| crystal | symmetry | system | expt. | functional | remark | result |
|---|---|---|---|---|---|---|
| Cs3LaI6 | P42/m | Cl substituting for I (5-fold site), 1 in 24 | - | HISS | - | theoretical largest eigenvalue gap in the neighborhood of the Fermi level 4.692 eV; theoretical energy gap between occupied and unoccupied states 4.692 eV |
| Ag2In2STe3 | C2 | - | - | CAM-B3LYP | - | theoretical largest eigenvalue gap in the neighborhood of the Fermi level 3.478 eV; theoretical energy gap between occupied and unoccupied states 3.478 eV |
| pyrite-type GeN2 | - | beryllium dopant on a germanium site (BeGe), 1-in-16 replacement | - | hybrid DFT (HSE06) | - | theoretical largest eigenvalue gap in the neighborhood of the Fermi level 3.643 eV; theoretical energy gap between occupied and unoccupied states 0.000 eV |
| Cd15BiSe16 | #217 | - | - | hybrid DFT (HSE06) | - | theoretical largest eigenvalue gap in the neighborhood of the Fermi level 1.488 eV; theoretical energy gap between occupied and unoccupied states 0.000 eV |
| InSnVBr6 | #149 | cadmium dopant on an indium site (Cd_In), 1-in-6 replacement | - | r²SCAN50 | - | theoretical largest eigenvalue gap in the neighborhood of the Fermi level 2.259 eV; total spin moment m_s of the cell 13 Bohr magnetons; largest atomic spin magnetic moment 2.654 Bohr magnetons |
| ordered Ga0.625Al0.375N | #160 | boron dopant on a gallium site (BGa) (site 4 of 5), with 20% boron | - | hybrid DFT (HSE06) | - | theoretical largest eigenvalue gap in the neighborhood of the Fermi level 3.545 eV; theoretical energy gap between occupied and unoccupied states 3.545 eV |
| Sb6S2Se4Te3 | #1 | neutral selenium monovacancy (VSe) (site 1 of 4), supercell size: 30 atoms | - | HSE06+D3(BJ) | - | theoretical largest eigenvalue gap in the neighborhood of the Fermi level 0.738 eV; theoretical energy gap between occupied and unoccupied states 0.738 eV |
| Mg2SiO4 | #122 | - | Mg2SiO4 (forsterite, Pnma): band gap = 7.8 eV | PBEsol+D3(BJ) | - | theoretical largest eigenvalue gap in the neighborhood of the Fermi level 4.333 eV; theoretical energy gap between occupied and unoccupied states 4.333 eV |
| cubic ZnO2 | - | indium dopant on a zinc site (InZn), 1-in-16 replacement | ZnO2 (Pa-3): band gap = 4.6 eV (nanostructure, optical absorption) | DD-r²SCANH | - | theoretical largest eigenvalue gap in the neighborhood of the Fermi level 4.213 eV; theoretical energy gap between occupied and unoccupied states 4.213 eV; total spin moment m_s of the cell 1 Bohr magnetons; largest atomic spin magnetic moment 0.456 Bohr magnetons |
| Ca2GeO4 | Fddd | Sn substituting for Ge, 1 in 4 | - | v2-sregTM | - | theoretical largest eigenvalue gap in the neighborhood of the Fermi level 3.296 eV; theoretical energy gap between occupied and unoccupied states 3.296 eV |
| ordered Hg0.25Zn0.75S0.625Se0.375 | #160 | arsenic dopant on a selenium site (AsSe) (site 1 of 3), 1-in-9 replacement | - | hybrid DFT (HSE06) | - | theoretical largest eigenvalue gap in the neighborhood of the Fermi level 0.683 eV; theoretical energy gap between occupied and unoccupied states 0.000 eV |
| HfMoSb4 | #8 | arsenic dopant on an antimony site (AsSb) (next to 3 Hf and 2 Mo), 1-in-32 replacement | - | PBE0-1/3 | doubtful | theoretical largest eigenvalue gap in the neighborhood of the Fermi level 1.128 eV; theoretical energy gap between occupied and unoccupied states 1.128 eV |
| ilmenite CdSnO3 | R-3 | Ag substituting for Sn, 25% Ag | undoped CdSnO3 (ilmenite, R-3): band gap = 3.07 eV | r²SCAN+D3(BJ) | - | theoretical largest eigenvalue gap in the neighborhood of the Fermi level 0.490 eV; theoretical energy gap between occupied and unoccupied states 0.490 eV |
| AgInTe2 | #122 | - | band gap = 1.0 eV | HISS | - | theoretical largest eigenvalue gap in the neighborhood of the Fermi level 1.261 eV; theoretical energy gap between occupied and unoccupied states 1.261 eV |
| ordered In0.5Al0.5Sb | #6 | neutral interstitial aluminum (Al_i), supercell size: 48 atoms | - | DFT (r2SCAN) | - | theoretical largest eigenvalue gap in the neighborhood of the Fermi level 0.836 eV; theoretical energy gap between occupied and unoccupied states 0.000 eV |
| Na2H4AlO4Cl | #129 | - | - | DFT (LDA) | - | theoretical largest eigenvalue gap in the neighborhood of the Fermi level 4.287 eV; theoretical energy gap between occupied and unoccupied states 4.287 eV |
| CdZn5S3Se3 | #8 | neutral selenium monovacancy (VSe) (site 2 of 3), supercell size: 36 atoms | - | DD-r²SCANH | - | theoretical largest eigenvalue gap in the neighborhood of the Fermi level 3.164 eV; theoretical energy gap between occupied and unoccupied states 3.164 eV |
| cubic CaSiO3 perovskite | #221 | titanium dopant on a calcium site (TiCa), 1-in-8 replacement | - | DFT (r2SCAN) | - | theoretical largest eigenvalue gap in the neighborhood of the Fermi level 3.047 eV; theoretical energy gap between occupied and unoccupied states 1.780 eV |
| Th3N4 | #166 | - | band gap = 1.7 eV | hybrid DFT (HSE06) | - | theoretical largest eigenvalue gap in the neighborhood of the Fermi level 2.386 eV; theoretical energy gap between occupied and unoccupied states 2.386 eV |
| HfSnO4 | #113 | germanium dopant on a tin site (GeSn), 1-in-4 replacement | - | hybrid DFT (HSE06) | - | theoretical largest eigenvalue gap in the neighborhood of the Fermi level 4.437 eV; theoretical energy gap between occupied and unoccupied states 4.437 eV |
| CsPbIrH6 | #156 | neutral lead monovacancy (VPb), supercell size: 72 atoms | - | AM05 | - | theoretical largest eigenvalue gap in the neighborhood of the Fermi level 1.168 eV; theoretical energy gap between occupied and unoccupied states 0.040 eV |
| AgAuS | #11 | tellurium dopant on a sulfur site (TeS), 1-in-12 replacement | - | optB88-vdW | - | theoretical largest eigenvalue gap in the neighborhood of the Fermi level 0.458 eV; theoretical energy gap between occupied and unoccupied states 0.458 eV |
| Al2Si2O7 | #14 | neutral antisite silicon on the aluminum sublattice (SiAl), supercell size: 44 atoms | - | r²SCANh | - | theoretical largest eigenvalue gap in the neighborhood of the Fermi level 3.010 eV; theoretical energy gap between occupied and unoccupied states 2.540 eV; total spin moment m_s of the cell 1 Bohr magnetons; largest atomic spin magnetic moment 0.189 Bohr magnetons |
| Rb3AuBr2 | I4/mmm | Na substituting for Rb (next to 4 Au and 2 Br), 1 in 15 | - | hybrid DFT (HSE06) | - | theoretical largest eigenvalue gap in the neighborhood of the Fermi level 3.238 eV; theoretical energy gap between occupied and unoccupied states 3.238 eV |
| Ag2S | #63 | copper dopant on a silver site (CuAg) (6-fold site), 1-in-16 replacement | undoped Ag2S (P21/c): band gap = 1.1 eV | r²SCAN50 | - | theoretical largest eigenvalue gap in the neighborhood of the Fermi level 4.502 eV; theoretical energy gap between occupied and unoccupied states 4.502 eV |
| Ni2VPO7 | #8 | neutral nickel monovacancy (v_Ni), supercell size: 33 atoms | - | DFT (LDA) | - | theoretical largest eigenvalue gap in the neighborhood of the Fermi level 0.210 eV; theoretical energy gap between occupied and unoccupied states 0.210 eV |
| Rb2Ti6O13 | #12 | neutral titanium monovacancy (VTi) (site 1 of 3), supercell size: 42 atoms | - | DFT-PBEsol | doubtful | theoretical largest eigenvalue gap in the neighborhood of the Fermi level 1.846 eV |
| NaMgSb | #129 | - | - | hybrid DFT (HSE06) | - | theoretical largest eigenvalue gap in the neighborhood of the Fermi level 1.644 eV; theoretical energy gap between occupied and unoccupied states 1.644 eV |
| chalcopyrite CuBS2 | - | nickel dopant on a copper site (NiCu), 1-in-8 replacement | CuBS2 (I-42d): optical gap = 3.61 eV (at an unstated temperature, by diffuse reflectance, on a powder) | r²SCAN+rVV10 | - | theoretical largest eigenvalue gap in the neighborhood of the Fermi level 0.797 eV; theoretical energy gap between occupied and unoccupied states 0.797 eV |
| WZ InP | - | - | InP (P63mc): band gap = 1.42 eV (nanostructure, 300 K, photoluminescence) | DD-r²SCANH | - | theoretical largest eigenvalue gap in the neighborhood of the Fermi level 1.649 eV; theoretical energy gap between occupied and unoccupied states 1.649 eV |
| Rb2OsO2F4 | C2/m | neutral Rb vacancy, 36-atom cell | - | r²SCAN0 | doubtful | theoretical largest eigenvalue gap in the neighborhood of the Fermi level 2.451 eV |
| Ag2ZnSiTe4 | I-4 | Sb substituting for Si, 12.5% Sb | - | hybrid DFT (HSE06) | - | theoretical largest eigenvalue gap in the neighborhood of the Fermi level 0.363 eV; total spin moment m_s of the cell 1 Bohr magnetons; largest atomic spin magnetic moment 0.115 Bohr magnetons |